Computed values

* HfZrO4 (hafnium zirconate) [No. 4]: PBE electron band mass 1.50 m₀
* SnHfO3 [R-3], sheet, 2 layers: rev-vdW-DF2 electron band mass 0.99 m₀
* 3R-indium(II) selenide, two-dimensional crystal, 2 layers thick: PBE+D3(BJ) electron band mass 0.15 m₀
* MgZnAl4S8 [No. 216]: PBE electron band mass 0.42 m₀
* Zr2SSe3 [Cm], sheet, 1 layer: revTPSS electron band mass 0.41 m₀
* Zn2HfSnO6 [No. 146]: PBEsol electron band mass 0.29 m₀
* KO3Br [No. 160]: PBEsol electron band mass 0.67 m₀
* ScInAl2O6 [No. 146]: PBEsol electron band mass 0.41 m₀
* Mg2CdZn3S3Se3 [No. 157]: PBE+D3(BJ)+U electron band mass 0.18 m₀
* Sb2O2BrI [No. 99], two-dimensional crystal, 2 layers thick: GLLB-SC electron band mass 0.26 m₀
* Sc2TiSiO7 [No. 8]: PBEsol (remark: doubtful) electron band mass 3.51 m₀
* beta-zirconium chloronitride: LDA (VWN) electron band mass 0.87 m₀
* In3AlGa2S3Se3 [No. 8]: PBE+D3(BJ) electron band mass 0.15 m₀
* Zn5SSe3Te [No. 44]: PBEsol electron band mass 0.10 m₀
* InGaAlN3 [No. 8]: r²SCAN+rVV10 electron band mass 0.18 m₀
* Zn2Cd3S4Te [No. 119]: r2SCAN electron band mass 0.14 m₀
* GeSb2Se2Te2 [No. 160]: r²SCAN+rVV10 (remark: doubtful) electron band mass 0.14 m₀
* InGaAl2O6 [No. 146]: RPBE+D3 electron band mass 0.30 m₀
* AgBiOCl2 [No. 63], two-dimensional crystal, 1-layer slab: r²SCAN+D3(BJ) electron band mass 0.47 m₀
* alpha-gallium sesquioxide: LDA electron band mass 0.21 m₀ [measured: Ga2O3 (alpha (corundum, rhombohedral), R-3c): electron mass = 0.316 m_e (film, along c, infrared ellipsometry)]
* Na6AuAgO4 [No. 65]: WC electron band mass 0.91 m₀
* alpha-quartz germanium(IV) oxide [No. 154]: BLYP electron band mass 0.41 m₀
* beta-GaSe [P63/mmc], sheet, 3 layers: PBE+D3(BJ) electron band mass 0.13 m₀
* WMoTe4 [Pmmn]: LDA (remark: doubtful) electron band mass 0.49 m₀
* Mg3STe2 [C2/m]: LAK (remark: doubtful) electron band mass 0.27 m₀
* Ga3Al2AsSb4 [No. 44]: PBEsol (remark: doubtful: the gap is so narrow that the bands may be inverted) electron band mass 0.03 m₀
* BaPbHf2O6 [No. 123]: r2SCAN electron band mass 0.68 m₀
* Tl2Ti2AsPSe10 [No. 8]: PBE (remark: doubtful) electron band mass 1.04 m₀
* Hf4Ti2SiGeO16 [No. 47]: PBE electron band mass 1.13 m₀
* otavite (cadmium(II) carbonate): LDA electron band mass 0.60 m₀
* InGaS2 [No. 160]: LDA (VWN) electron band mass 0.13 m₀
* ZrSn3S8 [No. 10]: PBE+D3(BJ) electron band mass 0.55 m₀